Calculated properties

As measured, GaP (P63mc) has a = 3.839, c = 6.34 Å (nanostructure, powder X-ray diffraction). As measured, GaP (zincblende, F-43m) has a density of 4.13 g/cm³ (300 K). Calculations on wurtzite gallium(III) phosphide with PBEsol yield a cell length a of 3.831 Å, a c-axis length of 6.316 Å, a ρ of 4.165 g/cc, a mean NN distance of 2.351 Å and a shortest interatomic distance d$_{min}$ of 2.351 Å.